Computed values

Task: estimate the DFT-PBEsol result for the (010) face of ordered GaAs₀.₇₅Sb₀.₂₅ (Cm) (film thickness 10.2 Å).
Answer: E_vac − E_VBM 4.97 eV

Q: What does rev-vdW-DF2 give for the (111) face of C (Fd3̄m) (H-terminated 12.3 Å slab)?
A: The E_vac − E_VBM is 3.84 eV.

Q: What does DFT-r2SCAN give for the (112̄0) face of AlYO₃ (R3̄c) (film thickness 5.3 Å)?
A: The E_vac − E_VBM is 6.56 eV.

Experiment gives the (001) surface of TiO2 (P42/mnm) an ionisation energy of 7.57 eV (single crystal, (001) face, UPS work function plus XPS valence-band edge).
Q: What does DFT-PBE give for the (001) face of rutile TiO₂ (film thickness 8.9 Å)?
A: The E_vac − E_VBM is 6.39 eV.